According to r2SCAN, TaMo (space group Cmmm) has a V/N of 16.7 Å^3/atom.
According to MACE-MPA-0+D3(BJ) (machine-learned potential), ordered Ga₀.₇₅Al₀.₂₅N (space group Cm) has a V/N of 11.2 Å^3/atom.
According to SevenNet-0 (machine-learned potential), AlIn₃C₂O₂ (space group P3m1) has a V/N of 15.8 Å^3/atom.
According to PBE+D3(BJ), SbAsP₂ (space group P1) has a V/N of 21.3 Å^3/atom.
According to PBE, In3Ag (space group I4/mmm) has a V/N of 24.5 Å^3/atom.
At the PBE level, RhCo (space group R3̄m) shows a V/N of 12.9 Å^3/atom.
At the MACE-MPA-0 (machine-learned potential) level, PdAuSn₈ (space group C222) shows a V/N of 25.4 Å^3/atom.
According to LDA, GeSb2Te4 (space group R3m) has a V/N of 30.0 Å^3/atom.
When GeO2 (P42/mnm) is measured, the volume is 9.20 Å³/atom (diffraction). At the PBE level, rutile GeO2 (space group P42/mnm) shows a V/N of 9.8 Å^3/atom.
At the PET-OMAD-S (machine-learned potential) level, ScAlN2 (space group P4/mmm) shows a V/N of 9.9 Å^3/atom.
As measured, GaSe (P63/mmc) has a volume of 24.13 Å³/atom (diffraction). At the LDA level, beta-GaSe (space group P63/mmc) shows a V/N of 23.8 Å^3/atom.
According to PBEsol, ordered Cd₀.₅Hg₀.₅Te (space group R3m) has a V/N of 34.4 Å^3/atom.
According to PET-OMAD-S (machine-learned potential), InGa3As2Sb2 (space group Pm) has a V/N of 26.9 Å^3/atom.
At the PBE level, Ga₂AlN₂Sb (space group Cm) shows a V/N of 18.1 Å^3/atom.
At the MACE-MPA-0 (machine-learned potential) level, GaAl₂As₃ (space group I4̄m2) shows a V/N of 23.5 Å^3/atom.
In the lab, ScAu2In (Fm-3m) shows a volume of 18.73 Å³/atom (diffraction). According to r2SCAN, ScAu2In (space group Fm-3m) has a V/N of 19.2 Å^3/atom.
According to PET-OMat-S (machine-learned potential), In₃AsSb₂ (space group I4̄m2) has a V/N of 34.2 Å^3/atom.
Measurements on CuSe (P63/mmc) find a volume of 19.31 Å³/atom (diffraction). According to PBEsol, copper monoselenide (space group F4̄3m) has a V/N of 19.7 Å^3/atom.
When FeGe (P213) is measured, the volume is 12.89 Å³/atom (diffraction). At the PBE level, hexagonal iron monogermanide shows a V/N of 14.5 Å^3/atom.
According to PET-OMat-S (machine-learned potential), In₅GaAl₂P₈ (space group Amm2) has a V/N of 24.2 Å^3/atom.
At the PBEsol level, Sc4PdPt3Sb4 (space group P-43m) shows a V/N of 20.9 Å^3/atom.
At the optB88-vdW level, Bi4Te3SSe2 (space group Pm) shows a V/N of 32.0 Å^3/atom.
According to PBEsol, VFe₂Co (space group P4/mmm) (remark: doubtful) has a V/N of 11.1 Å^3/atom.
According to PBEsol, beta-Nb2N (space group P-31m) has a V/N of 13.2 Å^3/atom.
According to PET-MAD-S 1.6+D3(BJ) (machine-learned potential), WSSe (space group Cm) has a V/N of 19.4 Å^3/atom.
According to PBEsol, L10 PdPt has a V/N of 14.8 Å^3/atom.
At the MACE-MPA-0 (machine-learned potential) level, TiVO₄ (space group Pmn2₁) shows a V/N of 17.0 Å^3/atom.
At the MACE-MPA-0 (machine-learned potential) level, Na₂InAgH₄O₄ (space group I4̄2m) (remark: doubtful: it relaxed to a cell whose proportions differ from the given one's by over 8%) shows a V/N of 13.5 Å^3/atom.
According to PBEsol, ordered Mg₀.₂₅Hg₀.₇₅Te (space group P4̄3m) has a V/N of 34.2 Å^3/atom.
At the LDA level, wolframite-type scandium orthotantalate shows a V/N of 11.3 Å^3/atom.
As measured, Hf (P63/mmc) has a volume of 22.38 Å³/atom (diffraction). At the PBEsol level, Hf (space group Cmcm) shows a V/N of 21.5 Å^3/atom.
In experiments on VB2 (P6/mmm), the volume is 7.82 Å³/atom (diffraction). At the PBEsol level, vanadium diboride (space group Cmmm) shows a V/N of 7.7 Å^3/atom.